Calculated properties

K2YBiS4 in P2/m, +1.5% uniaxial strain along [100] | DFT-r2SCAN (remark: without LO-TO splitting) | highest zone-center phonon frequency: 266 cm-1
cubic perovskite BaNbO₃, pressure: 15 GPa | DFT-PBEsol (remark: without LO-TO splitting) | highest zone-center phonon frequency: 641 cm-1
PbZn5S4Te2 in Cm | DFT-PBEsol (remark: without LO-TO splitting) | highest zone-center phonon frequency: 324 cm-1
rhombohedral Se5 Sn1 Sr4 in R-3m, no. 166 | DFT (LDA) (remark: without LO-TO splitting) | highest zone-center phonon frequency: 202 cm-1
half-Heusler TiIrAs in F-43m | DFT-PBEsol (remark: without LO-TO splitting) | highest zone-center phonon frequency: 254 cm-1
In3GaTeS3 in Pm | PET-MAD-S 1.6 (machine-learned potential) (remark: without LO-TO splitting) | highest zone-center phonon frequency: 335 cm-1
triclinic S3 Se1 Sn2 in P-1, no. 2, +0.8% biaxial strain parallel to (100) | r²SCAN+D3(BJ) (remark: without LO-TO splitting) | highest zone-center phonon frequency: 325 cm-1
CdI2-type SiS2 in P-3m1, +1% uniaxial strain along [11-20], other dimensions held | r²SCAN+D3(BJ) (remark: without LO-TO splitting) | highest zone-center phonon frequency: 573 cm-1; vs expt.: unstrained SiS2 (bulk chain structure of edge-sharing tetrahedra, Ibam): highest zone-centre phonon = 630 cm⁻¹ (Raman)